Cu1 P1 Te2 (R3̄m, #166) by WC => V/N 21.4 Å³/atom
Ca1 O6 Ru2 Zr1 (R32, #155) by DFT-LDA => magnetization M 0.00 μB/atom
Ge1 Si3 Ti2 (C2, #5), -3% biaxial strain parallel to (001) by DFT (PBE) => theoretical VBM–CBM gap 0.00 eV
Be1 Cd1 S1 Se1 (P3m1, #156) by PBE+D3(BJ) => theoretical minimum vertical band gap 1.008 eV
Mo3 N4 Ta1 (R3̄m, #166) by DFT (PBE) => unit cell dimension a 3.090 angstrom, c-axis length 30.13 angstrom, ρ 10.50 g/cm3, mean nearest-neighbour distance 2.174 angstrom, shortest Mo–X distance (X in the first shell) 2.177 angstrom, d_max from Mo to its first coordination shell 2.202 angstrom
As2 In4 N1 P1 (Cm, #8), biaxially strained by +2% in the (001) plane, cell otherwise fixed by PET-MAD-S 1.6 (machine-learned potential) => elastic strain energy 9.229 meV/atom, mean in-plane normal stress in the tension-positive convention 2.949 GPa
S2 Sb1 (C2/c, #15) by DFT (PBEsol) => theoretical VBM–CBM gap 0.28 eV
Ag2 K3 O2 Rb3 (Pmmm, #47) by DFT (PBE) => ρ 3.040 g/cm3, mean nearest-neighbour distance 2.967 angstrom, unit cell dimension a 5.363 angstrom, length of lattice vector b 5.556 angstrom, c-axis length 11.39 angstrom
Sb4 Sc2 Zn3 (P4̄3m, #215), under 1 GPa by DFT (PBE) => V/N 29.0 Å³/atom
MgSnO2 (P-6m2) by MACE-MPA-0 (machine-learned potential) (remark: doubtful: the cell is unstable against strain in DFT) => single-crystal elastic constant C11 85.87 GPa, single-crystal elastic constant C12 91.99 GPa, single-crystal elastic constant C13 44.63 GPa, single-crystal elastic constant C33 94.26 GPa, single-crystal elastic constant C44 19.57 GPa
ferroelectric lithium metatantalate (R3c, #161), biaxially strained by +2.4% in the (0001) plane, cell otherwise fixed by DFT (PBEsol) => elastic strain energy 9.794 meV/atom, mean in-plane normal stress in the tension-positive convention 5.801 GPa
C5 Hf1 Si4 (I4̄, #82) by DFT (PBEsol) (remark: without LO-TO splitting) => maximum zone-center phonon frequency (no LO-TO splitting) 802 cm^-1
SnPbTe2 (R-3m) by DFT (PBE) (remark: without LO-TO splitting) => maximum zone-center phonon frequency (no LO-TO splitting) 105 cm^-1; vs observed: Pb0.5Sn0.5Te (alloy, cubic rocksalt, Fm-3m): highest zone-centre phonon 29.04 cm⁻¹ (5 K, inelastic neutron scattering)
Br1 Cs1 I1 Tl1 (P4/mmm, #123) by HSE06 hybrid DFT => theoretical minimum vertical band gap 3.417 eV
MoN (P63/mmc) by r2SCAN meta-GGA (remark: doubtful: it includes the strain energy of another functional's geometry) => ΔE (vs. P63mc phase) 6.49 meV/atom
Al2 S1 Se1 (P6̄m2, #187) by HSE06@PBE => theoretical VBM–CBM gap 1.93 eV